First-principles data

## VNbO4 (Cmmm), (010)-plane biaxial strain: +1%
vdW-DF-cx results
electronic density of states near the Fermi level (within about 0.2 eV): 0.580 states/eV per atom
spin polarization around the Fermi energy: 83.20 %
maximum spin magnetic moment on a single atom: 1.500 Bohr magnetons

## Ba2CdTeS6 (I4/m), at 4.5 GPa
vdW-DF-cx results
electronic density of states near the Fermi level (within about 0.2 eV): 0.200 states/eV per atom

## BiSb3Se2Te4 (Imm2), under 1 GPa
TPSS results
electronic density of states near the Fermi level (within about 0.2 eV): 0.577 states/eV per atom

## PdAuBi8 (C222)
LAK results
electronic density of states near the Fermi level (within about 0.2 eV): 0.545 states/eV per atom

## MoFe2B4 (Immm), (100)-plane biaxial strain: +2.25%
WC results
electronic density of states near the Fermi level (within about 0.2 eV): 0.518 states/eV per atom
spin polarization around the Fermi energy: -58.46 %
maximum spin magnetic moment on a single atom: 0.778 Bohr magnetons

## Pd (palladium)
GGA-PBE results
electronic density of states near the Fermi level (within about 0.2 eV): 2.110 states/eV per atom
Fermi-surface average of vF: 2.949 10⁵ m/s
shear modulus (VRH average): 39.67 GPa
modulus of elasticity (Hill average): 110.4 GPa
elastic stiffness c11: 193.7 GPa
elastic stiffness c12: 156.8 GPa
experiment: shear modulus = 43 GPa (polycrystal, 298 K, coarse-grained, ultrasonic), Young's modulus = 124 GPa (fcc), C11 = 227.1 GPa (single crystal, 300 K), C12 = 176 GPa (cubic, single crystal, 298 K, adiabatic)

## W3Al (Immm), +1.2% uniaxial strain along [001]
GGA-PBE results
electronic density of states near the Fermi level (within about 0.2 eV): 0.678 states/eV per atom
Fermi-surface average of vF: 3.945 10⁵ m/s
ΔE vs. the undeformed cell: 1.778 meV/atom
uniaxial normal stress (compression negative): 3.063 GPa

## Sc2Al (P63/mmc), in the unit cell of Sc2In
SCAN results
electronic density of states near the Fermi level (within about 0.2 eV): 1.183 states/eV per atom

## Hf4CN3 (I4/mmm)
r²SCAN results
electronic density of states near the Fermi level (within about 0.2 eV): 0.242 states/eV per atom

## Ni4Al2BiSb (Pm), ε_[001] = +1%, uniaxial
LDA (VWN) results
electronic density of states near the Fermi level (within about 0.2 eV): 0.417 states/eV per atom

## NbZrO4 (P4/mmm), ε_[110] = +2.4%, uniaxial
GGA-PBEsol results
electronic density of states near the Fermi level (within about 0.2 eV): 0.709 states/eV per atom
ΔE vs. the undeformed cell: 7.682 meV/atom
uniaxial normal stress (compression negative): 10.01 GPa

## Cu3HgC (Pm-3m), (001)-plane biaxial strain: -1.2%
GGA-PBEsol results
electronic density of states near the Fermi level (within about 0.2 eV): 0.289 states/eV per atom

## CoFe (Pm-3m)
WC results
electronic density of states near the Fermi level (within about 0.2 eV): 0.753 states/eV per atom
spin polarization around the Fermi energy: -63.57 %
maximum spin magnetic moment on a single atom: 2.708 Bohr magnetons
experiment: ordered moment = 2.9 μB (for Fe)

## AlNbAs2Cl2 (P2/m), in the unit cell of AlNbAs2Br2
PBE+D3(BJ) results
electronic density of states near the Fermi level (within about 0.2 eV): 0.453 states/eV per atom

## Cu2Cd2N (P4/mmm), under 3 GPa
AM05 results
electronic density of states near the Fermi level (within about 0.2 eV): 0.353 states/eV per atom

## cubic SrVO3 (Pm-3m), -1.5% biaxial strain in the (110) plane
SCAN results
electronic density of states near the Fermi level (within about 0.2 eV): 0.286 states/eV per atom

## La4InSnSi4 (P4/m)
AM05 results
electronic density of states near the Fermi level (within about 0.2 eV): 0.430 states/eV per atom

## TlGaSeTe (P4mm), under 8 GPa
GGA-PBEsol results
electronic density of states near the Fermi level (within about 0.2 eV): 0.386 states/eV per atom
Fermi-surface average of vF: 8.894 10⁵ m/s

## rock-salt iron monoxide
LDA results
electronic density of states near the Fermi level (within about 0.2 eV): 0.575 states/eV per atom
Fermi-surface average of vF: 3.381 10⁵ m/s
spin polarization around the Fermi energy: -97.76 %
maximum spin magnetic moment on a single atom: 3.676 Bohr magnetons
experiment: ordered moment = 4.03 μB (for Fe, for the composition Fe₀.₉₉O, at 8 K, by neutron diffraction, on a powder)

## RbN2 (I4/mmm), on the lattice of CsN2
r²SCAN results
electronic density of states near the Fermi level (within about 0.2 eV): 0.840 states/eV per atom
Fermi-surface average of vF: 2.672 10⁵ m/s

## tetragonal strontium disilicide, ε_[001] = +2.4%, uniaxial
GGA-PBE results
electronic density of states near the Fermi level (within about 0.2 eV): 0.306 states/eV per atom
ΔE vs. the undeformed cell: 4.705 meV/atom
uniaxial normal stress (compression negative): 2.882 GPa

## SrFeCO2 (P4/mmm)
GGA-PBE results
electronic density of states near the Fermi level (within about 0.2 eV): 0.348 states/eV per atom
spin polarization around the Fermi energy: -0.75 %
maximum spin magnetic moment on a single atom: 2.162 Bohr magnetons

## Hf2Zr2C3N (R3m), +1% uniaxial strain along [0001]
SCAN results
electronic density of states near the Fermi level (within about 0.2 eV): 0.153 states/eV per atom

## Re2S3Te (P3m1)
PBE+D3(BJ) results
electronic density of states near the Fermi level (within about 0.2 eV): 0.728 states/eV per atom
spin polarization around the Fermi energy: 16.15 %
maximum spin magnetic moment on a single atom: 0.344 Bohr magnetons